Au₂Mn in I4/mmm, tetragonal / WC / net moment: 1.3 μB per atom [observed: saturation moment per atom = 1.13 μB (tetragonal, in a saturating field, field-induced ferromagnetic state, fields up to 300 kOe, pulsed-field magnetization)]
Hg₂Mg₄SeTe₅ in P3m1, trigonal / SOGGA / lowest optical phonon at the zone centre (negative if imaginary): 14.15 cm⁻¹
GaMgSc₂ in P4/mmm, tetragonal / HSE / energy of formation: -0.4 eV per atom
AcRb₂S₂Te₂Y in P2/m, monoclinic / GGA-PBEsol (remark: doubtful) / mean electron mass: 0.44 electron masses
Ge₅Sn₃ in Cm, monoclinic, +2% (001) biaxial strain / r²SCAN / longest distance from Ge to its first shell of neighbours: 2.743 Å / strain normal to the (001) plane: -1.278 %
AgAl₂Cu₃ in P3m1, trigonal / SCAN / volume: 14 Å³ per atom
Ag2CdSiS4 in Pmn21, +2.4% biaxial strain in the (010) plane, other dimensions held / GGA-PBEsol / energy relative to the unstrained cell: 10.75 meV/atom / mean in-plane stress, positive in tension: 3.182 GPa
Au₈Mo in I4/mmm, tetragonal / PET-OMat-S (machine-learned potential) / volume: 18 Å³ per atom
SrO in Pm-3m / WC / calculated smallest direct gap: 2.802 eV [observed: SrO (phase not stated): smallest direct gap = 5.79 eV (2 K, at X)]
AlSiZn₃ in P6₃mc, hexagonal / HSEsol (remark: doubtful: the k-mesh, or the interpolation on it, may be too coarse) / density of states within about 0.2 eV of the Fermi level: 0.342 states/eV per atom
Cl₄K₂O₂Ru in I4/mmm, tetragonal / DFT-LDA / lowest optical phonon at the zone centre (negative if imaginary): -99.89 cm⁻¹
CGe₃Si₂Sn₂ in Pmm2, orthorhombic / GGA-PBEsol / transverse speed of sound in a polycrystal: 2.769 km/s / elastic Debye temperature: 332.1 K
K3RbBeP2 in R3m / r²SCAN / density: 1.957 g/cm³ / mean distance to the nearest neighbour: 2.745 Å / lattice constant a: 5.663 Å / lattice constant c: 25.09 Å / mean distance from Rb to its 4 nearest neighbours: 3.411 Å / mean distance from K to its 4 nearest neighbours: 3.404 Å
CaP₄Sr₇ in R3m, rhombohedral / r²SCAN / lattice constant a: 8.857 Å / lattice constant c: 22.22 Å / density: 2.565 g/cm³ / mean distance to the nearest neighbour: 2.950 Å
PbS₂Se₃Zn₄ in R3m, rhombohedral / GGA-PBEsol / energy of formation: -0.6 eV per atom
CsKLi₂Te₄Zr in P2, monoclinic / MS1 / volume: 38 Å³ per atom
BeS in P4₂/mnm, tetragonal, ε_[001] = +0.5%, uniaxial / PBEsol on HSE06 bands + spin-orbit coupling / electron mobility at 300 K (mean over directions): 381.3 cm²/(V s) / electron mobility at 300 K (along the stress): 341.1 cm²/(V s) / electron mobility at 300 K (across the stress, on average): 401.4 cm²/(V s) / hole mobility at 300 K (mean over directions): 107.9 cm²/(V s) / hole mobility at 300 K (along the stress): 83.78 cm²/(V s) / hole mobility at 300 K (across the stress, on average): 120.0 cm²/(V s)
alpha-B in R-3m, +2.4% biaxial strain in the (0001) plane, other dimensions held / OFR2 / calculated band gap: 1.7 eV [observed: unstrained B (β, R-3m): band gap = 1.53 eV (direct)]
Al₄As₂PSb in Pmm2, orthorhombic / GGA-PBEsol (remark: without LO-TO splitting) / top optical phonon: 413 cm⁻¹
Zr4LiZn3 in P4/mmm / PET-OMat-S (machine-learned potential) / shear modulus (Hill average): 32.80 GPa / Young's modulus (Hill average): 87.17 GPa / elastic constant C11: 104.9 GPa / elastic constant C12: 75.46 GPa / elastic constant C13: 75.57 GPa / elastic constant C33: 101.1 GPa
ZrMoN in Pmn21, on the lattice of TiMoN / r2SCAN+SOC / density of states within about 0.2 eV of the Fermi level: 0.454 states/eV per atom
Cu₃K₃P₂ in R3̄m, rhombohedral, at a pressure of 2 GPa / HSE / lattice constant a: 5.616 Å / lattice constant c: 19.71 Å / density: 3.422 g/cm³ / mean distance to the nearest neighbour: 2.644 Å / shortest distance from K to its first shell of neighbours: 3.193 Å / longest distance from K to its first shell of neighbours: 3.678 Å [observed: Cu3K3P2 (R-3m) at ambient pressure: a = 5.72, c = 19.93 Å (diffraction)]
Ga6PSb5 in P3m1 / r²SCAN / volume: 27 Å³ per atom
Cd₃HgSe₆Zn₂ in P3m1, trigonal / optB88-vdW / volume: 28 Å³ per atom